First-principles data

tetragonal BaCuMg in P4/nmm, +1% (001) biaxial strain by PET-OMAD-S (machine-learned potential) -> energy relative to the unstrained cell 0.769 meV/atom, mean in-plane stress, positive in tension 0.413 GPa
cubic NbNi2 in Fd-3m by r2SCAN -> Poisson's ratio (Hill average) 0.319, longitudinal speed of sound in a polycrystal 6.191 km/s, transverse speed of sound in a polycrystal 3.192 km/s, elastic Debye temperature 456.0 K
orthorhombic CoPtSi2 in Pmc2_1 by SevenNet-l3i5 (machine-learned potential) -> lowest optical phonon at the zone centre (negative if imaginary) 51.45 cm⁻¹
orthorhombic C2PtV5 in Immm by BEEF-vdW -> formation energy -0.43 eV/atom
Y2Si2O7 in Fd-3m, -1% uniaxial strain along [110] by PBEsol -> volume 10.0 Å³/atom [measured: unstrained Y2Si2O7 (C2/m): volume = 12.91 Å³/atom (100 K, diffraction)]
trigonal N4Sc2Sn3 in P-3m1 by rSCAN -> reflectance at 589 nm 23.88 %, refractive index at 589 nm 2.422, extinction coefficient at 589 nm 1.008, refractive index at 193 nm 1.734, extinction coefficient at 193 nm 2.080
rhombohedral B2PbS6Sr in R-3 by BEEF-vdW (remark: doubtful: the gap is so narrow that the bands may be inverted) -> electron effective mass 0.38 m_e
monoclinic AuSb2Si4 in C2/m by mBEEF (remark: doubtful: it includes the strain energy of another functional's geometry) -> formation energy 0.33 eV/atom
orthorhombic BCr, [001], [010] shear strain component = +4.5% by HSE12s -> density of states within about 0.2 eV of the Fermi level 0.423 states/eV per atom, mean Fermi velocity 4.935 10⁵ m/s, energy relative to the unstrained cell 12.05 meV/atom, shear stress 10.76 GPa
tetragonal FeLa2O4 in I4/mmm by MS1 -> magnetic moment 0.36 μB/atom
Ag2ZnSnS4 in I-42m by r2SCAN -> volume 22.9 Å³/atom
tetragonal CoFeRu4Sc6 in P4/mmm, ε_[100] = +3%, uniaxial by HSE06 (remark: doubtful) -> volume 16.8 Å³/atom
tetragonal BrClLa2O8Sb4 in I4/mmm by HSE06 -> calculated smallest direct gap 2.558 eV
BaIrRh2In4 in R-3m, +4.5% biaxial strain in the (11-20) plane by r2SCAN -> lattice constant c 32.24 Å, density 8.592 g/cm³, mean distance to the nearest neighbour 2.847 Å, shortest distance from Ir to its first shell of neighbours 2.770 Å, longest distance from Ir to its first shell of neighbours 2.887 Å, strain normal to the (11-20) plane -2.764 %
tetragonal Pd5SbZn in P4/mmm by revTPSS (remark: doubtful) -> density of states within about 0.2 eV of the Fermi level 0.489 states/eV per atom
hexagonal BMn6Si2 in P-62m, treated as non-magnetic by r2SCAN -> density of states within about 0.2 eV of the Fermi level 1.608 states/eV per atom, energy relative to the ferromagnetic start 576.8 meV per Mn atom
LaVS4 in I41/a by HSE06 -> calculated smallest direct gap 1.640 eV
zinc-blende CdS in F-43m, +2% uniaxial strain along [110] by HSE06 -> density 4.681 g/cm³, mean distance to the nearest neighbour 2.551 Å, shortest distance from S to its first shell of neighbours 2.551 Å, longest distance from S to its first shell of neighbours 2.557 Å, mean transverse strain -0.714 % [measured: unstrained CdS (cubic, F-43m): density = 4.82 g/cm³]
ScBiTe in P4/nmm by HSE06 -> lowest optical phonon at the zone centre (negative if imaginary) 39.08 cm⁻¹
roquesite (CuInS2), P = 4.5 GPa by HSE06 -> lattice constant a 5.422 Å, lattice constant c 10.98 Å, density 4.988 g/cm³, mean distance to the nearest neighbour 2.322 Å, shortest distance from S to its first shell of neighbours 2.283 Å, longest distance from S to its first shell of neighbours 2.439 Å [measured: CuInS2 (chalcopyrite, I-42d) at ambient pressure: a = 5.51 Å, density = 4.71 g/cm³]
orthorhombic GeNi5 in Cmmm by PBEsol -> formation energy -0.19 eV/atom
rhombohedral MgSSe4Zn4 in R3m, +0.75% (10-10) biaxial strain by GW (G₀W₀@r²SCAN) -> calculated band gap 2.76 eV
rhombohedral FeRh4 in R-3m, P = 8 GPa by PBEsol -> lattice constant a 2.632 Å, lattice constant c 31.91 Å, density 12.17 g/cm³, mean distance to the nearest neighbour 2.576 Å, shortest distance from Rh to its first shell of neighbours 2.539 Å, longest distance from Rh to its first shell of neighbours 2.677 Å
triclinic Cl7IMo2O2 in P1, -0.75% (100) biaxial strain by rev-vdW-DF2 -> energy relative to the unstrained cell 0.649 meV/atom, mean in-plane stress, positive in tension -0.390 GPa